{"formula": "YHf2Zr", "sg": "No. 25", "case": "under uniaxial strain of +3.6% in the [001] direction, other dimensions fixed", "xc": "GGA-PBEsol", "frequency of the lowest Γ-point optical mode (negative values denote imaginary frequencies) [cm^-1]": 66.29}
{"formula": "cubic BaTiO3", "case": "under biaxial strain of +3% in the (001) plane", "xc": "PET-OMAD-S (machine-learned potential)", "energy relative to the unstrained structure [meV atom⁻¹]": 21.18, "⟨σ∥⟩ (tension positive) [GPa]": 8.581}
{"formula": "NaAsSeTe", "sg": "No. 156", "xc": "GGA-PBE", "electron band mass [m_e]": 0.30}
{"formula": "Ru2Co2NiSi10", "sg": "R3m", "case": "+2% biaxial strain in the (0001) plane", "xc": "r2SCAN meta-GGA", "strain along the (0001) plane normal [%]": -1.645}
{"formula": "SnSe", "case": "freestanding sheet", "xc": "DFT-LDA", "frequency of the lowest Γ-point optical mode (negative values denote imaginary frequencies) [cm^-1]": 38.24}
{"formula": "SnSi5C6", "sg": "No. 156", "xc": "GFN1-xTB (tight binding)", "electron band mass [m_e]": 0.84}
{"formula": "HfZr3O8", "sg": "No. 38", "case": "under biaxial strain of -0.5% in the (001) plane", "xc": "PET-OMat-S+D3(BJ) (machine-learned potential)", "energy relative to the unstrained structure [meV atom⁻¹]": 0.991, "⟨σ∥⟩ (tension positive) [GPa]": -2.843}
{"formula": "Sb2SSeI2", "sg": "No. 31", "xc": "PBE+D3(BJ)", "first-shell S bond distance (max.) [Å]": 2.697}
{"formula": "AlInN2", "sg": "No. 166", "xc": "GGA-PBEsol", "frequency of the lowest Γ-point optical mode (negative values denote imaginary frequencies) [cm^-1]": 184.3}
{"formula": "MgHfO3", "sg": "No. 221", "xc": "GW (G₀W₀@PBE)", "theoretical bandgap [eV]": 1.73}
{"formula": "rorisite (CaFCl)", "case": "+3.6% biaxial (100) strain at constant perpendicular cell length", "xc": "PET-MAD-S 1.6 (machine-learned potential)", "energy relative to the unstrained structure [meV atom⁻¹]": 14.49, "⟨σ∥⟩ (tension positive) [GPa]": 3.421}
{"formula": "Cs2SnI6 double perovskite", "case": "under biaxial strain of -3% in the (001) plane", "xc": "PET-MAD-S 1.6+D3(BJ) (machine-learned potential)", "cell volume per atom [Å3/atom]": 41.6, "experiment": "unstrained Cs2SnI6 (Fm-3m): volume = 43.67 Å³/atom (293 K, diffraction)"}
{"formula": "NbOBrI", "case": "freestanding sheet", "xc": "r2SCAN meta-GGA", "VBM depth below vacuum [eV]": 5.64}
{"formula": "In3AuSn", "sg": "No. 8", "case": "same cell size and shape as In3CuSn", "xc": "DFT-LDA", "theoretical bandgap [eV]": 0.00}
{"formula": "NaZnHCl2", "sg": "Pmmm", "xc": "LDA (VWN)", "remark": "doubtful", "electron band mass [m_e]": 0.77}
{"formula": "Au2AgSn", "sg": "P-6m2", "xc": "GGA-PBEsol", "remark": "doubtful", "mean nearest-neighbour distance [Å]": 2.767, "c lattice constant [Å]": 5.553}
{"formula": "NiCu", "sg": "No. 129", "xc": "r2SCAN meta-GGA", "magnetic moment [μB/atom]": 0.29}
{"formula": "CuS", "sg": "No. 225", "xc": "rev-vdW-DF2", "formation energy [eV atom⁻¹]": -0.22, "experiment": "CuS (covellite, P63/mmc): formation enthalpy = -53.1 kJ/mol, or -0.275 eV/atom (298.15 K)"}
{"formula": "Fe2CoPt3Ni2", "sg": "No. 25", "case": "[001]–[010] shear strain: +2.25%", "xc": "EAM (force field)", "energy relative to the unstrained structure [meV atom⁻¹]": 1.677, "τ_shear [GPa]": 1.957}
{"formula": "Ni3Au3Sn2", "sg": "No. 6", "xc": "GGA-PBEsol", "theoretical bandgap [eV]": 0.00}
{"formula": "SnGeSSe", "sg": "No. 31", "xc": "DFT-LDA", "electron band mass [m_e]": 0.18}
{"formula": "Sn4ZnTe5", "sg": "No. 139", "xc": "GGA-PBEsol", "cell volume per atom [Å3/atom]": 29.5}
{"formula": "Mg2Hg3Te5", "sg": "Imm2", "case": "+0.75% shear strain between [100] and [010]", "xc": "GGA-PBEsol", "mean nearest-neighbour distance [Å]": 2.798, "minimum first-shell coordination distance d_min of Te [Å]": 2.786, "first-shell Te bond distance (max.) [Å]": 2.827}
{"formula": "linzhiite (FeSi2)", "case": "ε_[100] = +1.5%, uniaxial", "xc": "GGA-PBE", "average DOS within approximately ±0.2 eV of the Fermi level [states/eV per atom]": 0.398, "average Fermi velocity [10⁵ m/s]": 2.243, "energy relative to the unstrained structure [meV atom⁻¹]": 2.464, "uniaxial stress (+ tensile, − compressive) [GPa]": 4.157}